CH14CoN11O7 (I41md): theory against experiment

Volume. Calculations give 8.42 Å³/atom with r2SCAN+rVV10. In the lab it is 8.76 Å³/atom (133 K, diffraction).